First-principles data

| Compound | Space group | System | Theory | V/N [Å³/atom] | experiment |
|---|---|---|---|---|---|
| zinc-blende HgSe | F-43m | - | r2SCAN | 29.7 | volume 27.98 Å³/atom (diffraction) |
| GeSb2Te4 | R3m | -1.5% biaxial strain in the (0001) plane | rev-vdW-DF2 | 30.8 | - |
| ordered W0.5Mo0.5N | P3m1 | - | MACE-MPA-0 (machine-learned potential) | 11.8 | - |
| KNaVF6 | F-43m | - | PBEsol | 15.5 | - |
| KCo2In9 | P6/mmm | at 1 GPa | PBE | 23.9 | KCo2In9 (P6/mmm) at ambient pressure: volume 23.63 Å³/atom (293 K, diffraction) |
| RuW2NbO8 | Cmmm | at 3 GPa | PET-MAD-S 1.6 (machine-learned potential) | 11.0 | - |
| CdSbS2Br | C2/m | -3% uniaxial strain along [100] | PET-MAD-S 1.6 (machine-learned potential) | 25.0 | unstrained CdSbS2Br (C2/m): volume 24.56 Å³/atom (293 K, diffraction) |
| MgAg2 | P63/mmc | - | PET-OMAD-S (machine-learned potential) | 18.7 | - |
| HfZr2GeO8 | P-4m2 | - | PBE | 11.3 | - |
| beta-NiAl | - | +2% uniaxial strain along [111] | r2SCAN | 11.8 | unstrained NiAl (Pm-3m): volume 11.96 Å³/atom (diffraction) |
| CuIn2Sn2 | C2/c | - | SevenNet-l3i5 (machine-learned potential) | 24.3 | - |
| ilmenite ZnSnO3 | - | - | PET-OMat-S (machine-learned potential) | 11.9 | - |
| Si6C5Ge | Cm | at 8 GPa | PET-OMAD-S (machine-learned potential) | 11.3 | - |
| CaPbTi2O6 | P4mm | - | PBE | 13.4 | - |
| BaSr2Ti3O9 | Cmmm | - | rigid-ion Morse (force field) | 12.3 | - |
| Zr2PtNiSi4 | Pm | +1% biaxial strain in the (001) plane | PBE | 15.4 | - |